Calculated properties

* FePt2Ni (P2/m): DFT-PBEsol magnetization M 1.1 μB/atom
* CoNiSi (F-43m): DFT-PBE magnetization M 0.5 μB/atom
* AlCu (P-6m2), +2.4% biaxial strain in the (0001) plane: DFT-r2SCAN (remark: without LO-TO splitting) maximum zone-center phonon frequency (no LO-TO splitting) 311 cm⁻¹
* rock-salt ZrN (Fm-3m): LAK V/N 12 Å^3/atom [experimental value: volume 11.99 Å³/atom (diffraction)]
* monoclinic BaBiO3 (C2/m), +0.5% biaxial strain parallel to (001): SevenNet-0 (machine-learned potential) V/N 17 Å^3/atom [experimental value: unstrained BaBiO3 (C2/m): volume 16.42 Å³/atom (diffraction)]
* C16 Zr2Ni (I4/mcm): DFT-r2SCAN D(E) averaged from about 0.2 eV below to about 0.2 eV above EF 0.935 states/eV per atom, Tm 1236 K [experimental value: melting point 1440 K (CuAl2 type (C16))]
* GaVS2Se2 (Pm), [001]–[010] shear strain: +1.2%: PBE+D3(BJ) magnetization M 0.0 μB/atom
* Ba2SnTiO6 (Amm2), +0.5% biaxial strain parallel to (001): DFT-PBEsol energy relative to the unstrained structure 0.594 meV atom⁻¹, ⟨σ∥⟩ (tension positive) 1.564 GPa
* Ba2TiVS6 (P-3m1), +0.75% uniaxial strain along [11-20]: DFT-PBEsol unit-cell parameter a 6.659 angstrom, lattice parameter c 5.570 angstrom, density 4.370 g/cm³, ⟨dNN⟩ 2.561 angstrom, shortest Ba–neighbor distance in the first coordination shell 3.325 angstrom, d_max from Ba to its first coordination shell 3.431 angstrom
* Mo3Ag (P2/m), +3% uniaxial strain along [100]: DFT-PBE D(E) averaged from about 0.2 eV below to about 0.2 eV above EF 0.741 states/eV per atom
* TiZr2TaSi4 (Pmm2): MS2 D(E) averaged from about 0.2 eV below to about 0.2 eV above EF 0.530 states/eV per atom
* SnI2, two-dimensional crystal: DFT-HSE06 computed minimum direct energy gap 3.061 eV